Computed values

We ran r²SCAN on Li2MgF4 in P4122 and found that its net magnetic moment μ is 0.00 Bohr magnetons per atom.
When the orthorhombic Cu6 Th5 (101) surface in Cmmm is calculated with r²SCAN, the surface energy per unit area is 1.28 J/m^2.
We ran HSE06 on monoclinic C22 F14 in C2/m and found that its calculated bandgap energy is 2.92 eV. Experimentally, C22 F14 (P21/c) has an optical gap of 1.78 eV (film, spectroscopic ellipsometry).
When tetragonal N1 Ta1 Zr1 in P4/nmm is calculated with r²SCAN+rVV10, the volume per atom is 14.4 Å³/atom.
We ran r²SCAN on rhombohedral Hf1 O12 Rb2 W3 in R-3m and found that its optical dielectric constant calculated with r2SCAN is 4.68.
When rhombohedral Ba24 Bi15 O64 Ta1 in R3m is calculated with r²SCAN, the ρ is 6.59 g cm⁻³, the formation energy ΔEcp relative to the most competing phases is 97 meV per atom and the cohesive energy per atom is 4.62 eV per atom.
When the (112) surface of CaPd6Bi in P4/mmm is calculated with r²SCAN, the surface energy per unit area is 1.08 J/m^2.
When hexagonal In2 P2 Sr1 in P6₃/mmc is calculated with r²SCAN, the modulus of elasticity in shear is 38 GPa and the Young's modulus E is 93 GPa.
We ran r²SCAN on the monoclinic La5 Ru2 (311) surface in C2/c and found that its surface energy per unit area is 0.77 J/m^2.
We ran r²SCAN+rVV10 on monoclinic Cd2 Hg2 Te5 Zn1 in Cm and found that its volume per atom is 33.3 Å³/atom.
When the rhombohedral Li3 Lu1 O3 (0001) surface in R-3 is calculated with HSE06, as a correction to r²SCAN, the electron affinity (EA) from the HSE06 hybrid functional is -1.37 eV and the HSE06 ionization potential of the most stable surface is 4.92 eV.
When monoclinic Cd1 Cu2 Se3 Si1 Te1 in Cm is calculated with r²SCAN, the optical dielectric constant calculated with r2SCAN is 8.89.
We ran r²SCAN on the monoclinic Ca2 Cu2 Si1 (010) surface in C2/c and found that its E_vac − EF is 3.17 eV.
We ran r²SCAN+U with independent particles and HSE06's gap, at 589 nm on Co15Sn(CO3)16 in R-3 (gap: HSE06, wavelength: 589, thickness: 500) and found that its refractive index at 589 nm (for photon energies below the direct gap) is 1.87 and its double refraction at 589 nm (if that is longer than the direct-gap wavelength) is 0.238.
We ran r²SCAN on monoclinic O4 Rb2 W1 in C2/m and found that its volume per atom is 20.4 Å³/atom. In the lab, it shows a volume of 20.38 Å³/atom (diffraction).
When Ag2TeF6 in P42/mnm is calculated with r²SCAN+rVV10, the E_f is -1.70 eV per atom.
When tetragonal Cd1 Hg2 in I4/mmm is calculated with r²SCAN+rVV10, the E_f is -0.01 eV per atom.
We ran HSE06 on rhombohedral Cl1 Mg2 N1 in R-3m and found that its calculated bandgap energy is 3.71 eV.
When rhombohedral Ca1 O8 Sr1 U2 in R-3m is calculated with r²SCAN, the E_f is -3.46 eV per atom.
We ran r²SCAN on rhombohedral In1 Mg3 Rh3 in R-3m and found that its ρ is 6.87 g cm⁻³, its formation energy ΔEcp relative to the most competing phases is 8 meV per atom, its cohesive energy per atom is 3.93 eV per atom and its D(EF) is 0.29 per eV per atom.
When triclinic Mo1 O16 Zr7 in P1 is calculated with r²SCAN, the bulk modulus K is 216 GPa.
We ran r²SCAN+rVV10 on Zn8Te7Se in F-43m and found that its E_f is -0.56 eV per atom.
We ran r²SCAN on monoclinic Pt3 Sb4 Sn2 in Pm and found that its net magnetic moment μ is 0.00 Bohr magnetons per atom.
We ran r²SCAN on Gaᵢ in cubic N4 Y1 Zr3 in Pm-3m and found that its ΔM_tot of the cell on adding one Ga atom is 0.00 μ_B.
When the rhombohedral Mg2 Ni3 P1 (0001) surface in R-3m (spin-restricted) is calculated with r²SCAN, the surface energy per unit area is 1.42 J/m^2.
When the monoclinic Al3 Gd2 Pd1 (201) surface in P2₁/m is calculated with r²SCAN, the surface energy per unit area is 1.33 J/m^2.
We ran r²SCAN on Er2MnIr3 in P63/mmc and found that its bulk modulus K is 176 GPa.
We ran r²SCAN on rhombohedral As8 F48 In7 Tl1 in R-3 and found that its volume per atom is 15.1 Å³/atom.
We ran r²SCAN on the orthorhombic Al3 Co2 La3 (021) surface in Cmcm and found that its surface energy per unit area is 1.00 J/m^2.
When tetragonal Ag2 Ge1 Mg1 Te4 in I-42m is calculated with r²SCAN+rVV10, the volume per atom is 31.5 Å³/atom.
When the (111) surface of NbPtGe in Pnma is calculated with r²SCAN (remark: perhaps lowered by a distortion), the surface energy per unit area is 1.55 J/m^2.
When tetragonal ordered MgTe₀.₈S₀.₂ in I-4m2 (start: r²SCAN) is calculated with G0W0 from r²SCAN, the min. Eg^dir (G0W0, r2SCAN start) is 3.93 eV and the energy difference between the lowest direct and fundamental quasiparticle gaps (G₀W₀, r²SCAN starting point) is 0.00 eV.